Computed values

LaO2 (C2/m), Se substituting for O (5-fold site), 1 in 36 / DD-PBE0 / calculated widest DOS gap near the Fermi level E<sub>F</sub> 5.025 eV / calculated energy of the lowest unoccupied state relative to the highest occupied state 5.025 eV
SrTcO<sub>3</sub> (C2/m) / r²SCAN+D3(BJ) / calculated widest DOS gap near the Fermi level E<sub>F</sub> 0.611 eV / calculated energy of the lowest unoccupied state relative to the highest occupied state 0.611 eV
BeCu2SiS4 (I-42m), Pb substituting for Cu, 1 in 10 / DFT-HSE06 / calculated widest DOS gap near the Fermi level E<sub>F</sub> 2.266 eV / calculated energy of the lowest unoccupied state relative to the highest occupied state 0.000 eV
TlAu<sub>3</sub>O<sub>6</sub> (C2/m) / BLYP / calculated widest DOS gap near the Fermi level E<sub>F</sub> 0.998 eV / calculated energy of the lowest unoccupied state relative to the highest occupied state 0.998 eV
RbTbCdTe<sub>3</sub> (Cmcm), neutral Te vacancy (4-fold site), supercell of 36 atoms / r²SCAN0 (remark: not the ground state; doubtful: the k-points may have missed a band edge, or a crossing of bands) / calculated widest DOS gap near the Fermi level E<sub>F</sub> 3.176 eV / calculated energy of the lowest unoccupied state relative to the highest occupied state 3.176 eV
majindeite (Mg<sub>2</sub>Mo<sub>3</sub>O<sub>8</sub>), substitutional Fe impurity at the Mg site (4-fold site), 1/4 substitution / B1WC (remark: doubtful: this method may have relaxed the cell to another structure than the given one) / calculated widest DOS gap near the Fermi level E<sub>F</sub> 0.634 eV / calculated energy of the lowest unoccupied state relative to the highest occupied state 0.594 eV / maximum local spin moment 3.832 μB
BeCd<sub>3</sub>Te<sub>4</sub> (P-43m), substitutional S impurity at the Te site, 1/16 substitution / revM06 / calculated widest DOS gap near the Fermi level E<sub>F</sub> 3.410 eV / calculated energy of the lowest unoccupied state relative to the highest occupied state 3.410 eV
Na<sub>2</sub>LiIrCl<sub>6</sub> (R3) / DD-r²SCANH / calculated widest DOS gap near the Fermi level E<sub>F</sub> 5.891 eV / calculated energy of the lowest unoccupied state relative to the highest occupied state 5.891 eV
Y<sub>2</sub>Sc<sub>3</sub>InN<sub>6</sub> (P2/m) / DD-RSH-CAM / calculated widest DOS gap near the Fermi level E<sub>F</sub> 1.741 eV / calculated energy of the lowest unoccupied state relative to the highest occupied state 1.741 eV
beta-MgMoO<sub>4</sub>, substitutional Ge impurity at the O site (site 2 of 5), 1/32 substitution / DFT-HSE06 / calculated widest DOS gap near the Fermi level E<sub>F</sub> 1.627 eV / calculated energy of the lowest unoccupied state relative to the highest occupied state 1.196 eV / total magnetization of the cell 2 μB; vs lab value: MgMoO4 (C2/m): optical gap 4.97 eV (the energy at which the edge's Urbach tails converge, from 100 to 500 K, by optical absorption, on a single crystal)
RbLiZnO<sub>2</sub> (C2/m), substitutional Au impurity at the Zn site, 1/6 substitution / N12-SX / calculated widest DOS gap near the Fermi level E<sub>F</sub> 1.984 eV / calculated energy of the lowest unoccupied state relative to the highest occupied state 1.605 eV / total magnetization of the cell 1 μB / maximum local spin moment 0.345 μB
Sr<sub>4</sub>CaTe<sub>5</sub> (I4/mmm), neutral Sr vacancy (site 2 of 2), supercell of 30 atoms / DD-RSH-CAM (remark: doubtful: the moment doesn't fit the electron count, so bands are partly filled on this k-mesh) / calculated widest DOS gap near the Fermi level E<sub>F</sub> 1.637 eV / calculated energy of the lowest unoccupied state relative to the highest occupied state 0.000 eV / total magnetization of the cell 1.25 μB / maximum local spin moment 0.632 μB
In<sub>2</sub>Se<sub>5</sub> (P1), substitutional Bi impurity at the Se site (site 4 of 5), 1/20 substitution / HSE06+D3(BJ) / calculated widest DOS gap near the Fermi level E<sub>F</sub> 1.230 eV / calculated energy of the lowest unoccupied state relative to the highest occupied state 0.000 eV
Tl<sub>2</sub>HgSnSe<sub>4</sub> (I-42m), substitutional Te impurity at the Se site, dopant: Te, 25% / DFT-r2SCAN / calculated widest DOS gap near the Fermi level E<sub>F</sub> 0.759 eV / calculated energy of the lowest unoccupied state relative to the highest occupied state 0.759 eV; vs lab value: undoped Tl2HgSnSe4 (I-42m): band gap 1.26 eV
MgZn<sub>7</sub>Se<sub>2</sub>Te<sub>6</sub> (P1), neutral native Te interstitial, supercell of 32 atoms / DFT-HSE06 / calculated widest DOS gap near the Fermi level E<sub>F</sub> 2.027 eV / calculated energy of the lowest unoccupied state relative to the highest occupied state 2.027 eV
2H-SnS<sub>2</sub>, substitutional Be impurity at the Sn site, 1/9 substitution / M05-2X / calculated widest DOS gap near the Fermi level E<sub>F</sub> 1.471 eV / calculated energy of the lowest unoccupied state relative to the highest occupied state 0.000 eV / total magnetization of the cell 2 μB / maximum local spin moment 0.249 μB; vs lab value: undoped SnS2 (CdI2 type, P-3m1): band gap 2.21 eV (indirect, optical absorption)